First-principles data

tetragonal MgPb₂S₂Se (space group I4/mmm, no. 139), at a pressure of 2 GPa | DFT-PBEsol (remark: doubtful) | c-axis component of the lattice thermal conductivity tensor at 300 K 1.972 W/m-K
tetragonal SrLaCo₂N₂ (space group P4̄m2, no. 115) | DFT-HSE06 (remark: doubtful: a missing or small moment may come from starting with too little spin, or none) | elastic stiffness constant C33 190.5 GPa | elastic stiffness constant C44 37.78 GPa
tetragonal Mg₂TiAl (space group P4/mmm, no. 123) | MACE-MPA-0 (machine-learned potential) | bulk modulus 65 GPa
LiVCoAl (space group F-43m), +2.4% biaxial strain in the (001) plane, other dimensions held | DFT-HSE06 (remark: without LO-TO splitting) | top zone-centre optical mode 521 cm⁻¹
trigonal Sr₂CaSe₃ (space group P3̄m1, no. 164) | DFT-r2SCAN | formation energy per atom -2.35 eV atom⁻¹
wurtzite beryllium oxide (space group P6₃mc, no. 186), -2.25% [0001] uniaxial strain | DFT-r2SCAN | mean atomic volume 6.8 Å³/atom; vs measured: unstrained BeO (P63mc): volume = 6.90 Å³/atom (diffraction)
trigonal TaNb₂SiC₄ (space group P3m1, no. 156) | PET-OMat-S (machine-learned potential) | mean atomic volume 13.4 Å³/atom
CsIrO2 (space group R-3m) | DFT-HSE06 | calculated smallest direct gap 3.359 eV
SnPbSi2O8 (space group P2/m) | SOGGA | mean atomic volume 10.3 Å³/atom
monoclinic Ba₃In₂As₃P (space group C2, no. 5), at a pressure of 2 GPa | DFT-HSE06 | calculated smallest direct gap 1.553 eV
β-molybdenum digermanide, -3.6% [100] uniaxial strain | rSCAN | mean atomic volume 14.8 Å³/atom; vs measured: unstrained MoGe2 (Pnma): volume = 15.65 Å³/atom (diffraction)
antiperovskite Co₃CuN | SOGGA11 | frequency of the lowest Γ-point optical mode (negative values denote imaginary frequencies) 152.7 cm⁻¹
rhombohedral Li₅HF₄ (space group R3̄m, no. 166) | DFT-r2SCAN | frequency of the lowest Γ-point optical mode (negative values denote imaginary frequencies) 114.0 cm⁻¹ | average electronic part of the relative permittivity 2.236 | mean long-wavelength refractive index 1.495 | birefringence Δn (ne − no) -0.040
hexagonal tungsten diselenide (space group P6₃mc, no. 186) | r2SCAN+D3(BJ) | calculated band gap Eg 1.18 eV; vs measured: WSe2 (2H): band gap = 1.2 eV (bulk)
Ruddlesden-Popper Ba2ZrO4 (space group I4/mmm), at 9 GPa | DFT-PBEsol | static relative permittivity 32.3
hexagonal TiPdAl (space group P6₃/mmc, no. 194), (0001) plane strained biaxially by +2%, remaining dimensions unchanged | DFT-HSE06 | calculated band gap Eg 0.00 eV
CaZn5O6 (space group P31m) | DFT-r2SCAN | electron effective mass 0.25 m_e
hexagonal Ti₂MoAlC₂ (space group P6₃mc, no. 186) | rev-vdW-DF2 | density of states within about 0.4 eV of the Fermi energy 0.358 states/eV per atom
orthorhombic Pb₃SeTe₂ (space group Immm, no. 71), ε_biax = +2% in the (001) plane | rVV10 | calculated smallest direct gap 0.505 eV
cubic HfRh₂Zn (space group Fm3̄m, no. 225) | HISS | calculated band gap Eg 0.00 eV
monoclinic SiSe₂F₅ (space group C2/m, no. 12), shear strain of +1.5% between the [100] and [010] directions | r2SCAN+D3(BJ) | average nearest-neighbor distance 1.841 Å | minimum first-shell coordination distance d_min of Se 2.345 Å | maximum first-shell bond length around selenium 2.717 Å
cubic Fr₂AgBiCl₆ (space group Fm3̄m, no. 225) | DFT-PBEsol | hole conductivity effective mass (directional harmonic mean) 0.401 m_e | VRH shear modulus G 10.31 GPa | E_VRH 27.76 GPa | elastic stiffness constant C11 47.06 GPa | elastic stiffness constant C12 21.44 GPa | elastic stiffness constant C44 8.92 GPa
tetragonal InBSb₂ (space group P4̄m2, no. 115), -2% [100] uniaxial strain | DFT-r2SCAN | unit-cell parameter c 12.34 Å | crystallographic density Dx 5.988 g/cm3 | average nearest-neighbor distance 2.510 Å | minimum first-shell coordination distance d_min of B 2.361 Å | maximum first-shell bond length around boron 2.394 Å | average Poisson strain 0.557 %
orthorhombic In₃AlSbAs₃ (space group Pmm2, no. 25) | PET-OMAD-S (machine-learned potential) | bulk modulus 53 GPa
CdSnSiO5 (space group C2/c) | MACE-MPA-0 (machine-learned potential) | bulk modulus 97 GPa
trigonal TiGe₃C₄ (space group P3m1, no. 156) | RPA@r2SCAN | formation energy per atom 0.22 eV atom⁻¹
monoclinic Nb₄TaW (space group P2/m, no. 10) | DFT-HSE06 | density of states within about 0.4 eV of the Fermi energy 0.988 states/eV per atom | highest Gamma-point phonon wavenumber of the calculated cell 216.1 cm⁻¹
orthorhombic Zn₄SSe₂Te (space group Pmm2, no. 25), shear strain of +2.4% between the [100] and [010] directions | Stillinger-Weber (force field) | total energy per atom referenced to zero strain 1.055 meV per atom | shearing stress 0.597 GPa
hexagonal LaTlSSe (space group P6̄m2, no. 187) | DFT-r2SCAN | crystallographic density Dx 6.105 g/cm3 | average nearest-neighbor distance 3.046 Å | unit-cell parameter a 4.333 Å | unit-cell parameter c 15.20 Å | avg. NN distance at the La site (6 neighbors) 2.964 Å
hexagonal SiGe (space group P6₃mc, no. 186) | r2SCAN+SOC | calculated smallest direct gap 0.930 eV
cubic Mn₇Pd (space group Im3̄m, no. 229) | v2-sregTM | net spin moment 3.33 Bohr magnetons per atom
tetragonal NaTlTe₂ (space group P4̄m2, no. 115) | DFT-HSE06 | mean atomic volume 39.7 Å³/atom